Formula & Space group & Case & Theory & Average volume per atom [Å3/atom] & observed \\
\hline
hexagonal NbSSe & P-6m2 & - & PBE+D3(BJ) & 19.9 & - \\
tetragonal PtNi3Si8 & P4/mmm & - & SevenNet-l3i5 (machine-learned potential) & 14.0 & - \\
Mo2SSe2Te & Cm & -1.2% uniaxial strain along [001] & r2SCAN+D3(BJ) & 20.8 & - \\
orthorhombic V3WS8 & Imm2 & - & PBE+D3(BJ) & 16.7 & - \\
TaW2Si6 & C2/m & - & PET-OMat-S (machine-learned potential) & 14.0 & - \\
orthorhombic ordered Sn0.5Ge0.5Se & Pmc21 & biaxial ε_∥ = +0.5%, (001) plane & rev-vdW-DF2 & 25.6 & - \\
germanium disulfide-II & - & - & LDA & 21.7 & volume 22.88 Å³/atom (diffraction) \\
orthorhombic TiTa & Cmmm & - & CHGNet 0.3.0 (machine-learned potential) & 17.6 & - \\
monoclinic TaIrO4 & P21/c & - & PBEsol & 10.2 & - \\
orthorhombic Ag2PbGeTe4 & Ama2 & biaxial ε_∥ = -2.4%, (001) plane & r²SCAN & 31.0 & - \\
cubic NaLaHfTiO6 & F-43m & - & PBEsol & 12.5 & - \\
monoclinic W2MoGeSi5 & Cm & ε_[010] = -1%, uniaxial & PBE & 13.8 & - \\
hexagonal tungsten mononitride (WN) & P63mc & - & LDA & 9.9 & WN (P-6m2): volume 10.23 Å³/atom (diffraction) \\
Li2Sn2C3 & R3m & - & SevenNet-l3i5 (machine-learned potential) & 14.1 & - \\
chalcopyrite MgSiP2 & I-42d & -1.6% uniaxial strain along [001] & MACE-MPA-0 (machine-learned potential) & 21.1 & unstrained MgSiP2 (I-42d): volume 20.65 Å³/atom (diffraction) \\
YSc3InN5 & Cm & -1% biaxial strain in the (010) plane & PBEsol & 11.9 & - \\